{"compound": "alpha-FeSO4", "measured": "formation enthalpy = -932 kJ/mol, or -1.61 eV/atom (powder, 298.15 K, enthalpy of solution)", "method": "the learned potential PET-OMATPES (at r2SCAN's structures)", "MLIP formation energy [eV atom⁻¹]": -1.522, "ΔE vs. the mixture or the other trial (MLIP) [meV/atom]": -121, "ML-potential pressure P at the DFT lattice parameters [GPa]": -1.5}
{"compound": "YMnFe", "space_group": "Imma, orthorhombic", "method": "the learned potential PET-OMATPES (at r2SCAN's structures)", "MLIP formation energy [eV atom⁻¹]": 0.049, "ΔE vs. the mixture or the other trial (MLIP) [meV/atom]": 85, "ML-potential pressure P at the DFT lattice parameters [GPa]": -0.4}
{"compound": "Mn3Cu4As3", "space_group": "Cmcm, orthorhombic", "method": "the learned potential PET-OMATPES (at r2SCAN+rVV10's structures)", "MLIP formation energy [eV atom⁻¹]": -0.234, "ΔE vs. the mixture or the other trial (MLIP) [meV/atom]": 95, "ML-potential pressure P at the DFT lattice parameters [GPa]": 1.9}